Calculations on L10 NiFe ((001) biaxial strain, ε = +1%) with PW91 yield a total magnetic moment per atom of 1.6 Bohr magnetons per atom. Measurements on unstrained NiFe (alloy, Fm-3m) find a saturation moment per atom of 1.64 μB (magnetic induction).

With GGA-PBE, we obtain for NiBr2 in R-3m ((0001) biaxial strain, ε = +2.4%) a total magnetic moment per atom of 0.7 Bohr magnetons per atom.

Calculations on MnNi3 in Pm-3m (-0.8% biaxial strain in the (110) plane) with LDA yield a total magnetic moment per atom of 1.0 Bohr magnetons per atom. When unstrained MnNi3 (Cu3Au type, Pm-3m) is measured, the saturation moment per atom is 1.1 μB (0 K, ordered).

Calculations on CoSn in Pm-3m with LDA yield a total magnetic moment per atom of 0.2 Bohr magnetons per atom.